Computed values

Crystal  Symmetry  System  expt.  Method  Remark  Result
SnReS3Se  P3m1  at 1.5 GPa  -  rVV10  -  net moment 0.14 μB/atom
monoclinic CoV2Se4  C2/m  -  -  LDA  -  density of states within about 0.2 eV of the Fermi level 0.740 states/eV per atom
tetragonal LiZnN  P42/mmc  -  -  SCAN  doubtful: it includes the strain energy of another functional's geometry  energy relative to the F-43m order 102.4 meV/atom
cubic FePb2TaO6  Fm-3m  same cell size and shape as ScPb2TaO6  unstrained FePb2TaO6 (alloy, R3m): ordered moment 3.08 μB (for Fe, 10 K, neutron powder diffraction)  r²SCAN  -  largest spin moment on one atom 4.152 μB
alpha-quartz SiO2  P3121  -1.5% biaxial strain in the (0001) plane, other dimensions held  -  PET-OMat-S (machine-learned potential)  -  lowest optical phonon at the zone centre (negative if imaginary) 122.6 cm⁻¹
orthorhombic Si3GeSn2  Imm2  +3% strain applied along the [010] axis  -  GGA-PBEsol  -  lattice constant a 4.043 Å; lattice constant b 4.263 Å; lattice constant c 17.47 Å; density 4.350 g/cm³; mean distance to the nearest neighbour 2.474 Å; shortest distance from Si to its first shell of neighbours 2.399 Å
Mn4Ga3Al  Pmmm  on the lattice of Ti4Ga3Al  -  rSCAN  -  net moment 1.72 μB/atom
B2 AlRu  Pm-3m  -  bulk modulus 208 GPa (polycrystal, experimental column of Table 8)  rev-vdW-DF2  -  bulk modulus 211 GPa
rhombohedral MnTi2SnO6  R3  +2% biaxial strain parallel to (0001)  -  GGA-PBEsol  -  largest spin moment on one atom 4.307 μB; energy relative to the unstrained cell 8.276 meV/atom; mean in-plane stress, positive in tension 6.137 GPa
cubic CsHgCl3  Pm-3m  -  -  LDA  -  energy of formation -1.42 eV/atom
triclinic MgCdHg3ZnTe6  P1  +2.4% strain applied along the [010] axis  -  r²SCAN  -  volume 34.2 Å³/atom
YSc3AlN5  R3m  -  -  r²SCAN  doubtful: it includes the strain energy of another functional's geometry  energy of formation -1.92 eV/atom
tetragonal AgIn  P4/mmm  +1% biaxial strain parallel to (110)  -  r²SCAN  -  strain normal to the (110) plane -1.003 %
trigonal ordered Cd0.5Hg0.5Te  P3m1  -  -  MACE-MPA-0+D3(BJ) (machine-learned potential)  -  volume 35.2 Å³/atom
MnBr2  C2/m  +4.5% shear strain between [010] and [001]  unstrained MnBr2 (CdI2 type, P-3m1): ordered moment 5 μB (for Mn)  GGA-PBE  -  largest spin moment on one atom 4.287 μB
Pb3Si  P3m1  -  -  PBE+D3  doubtful  mean Fermi velocity 4.303 10⁵ m/s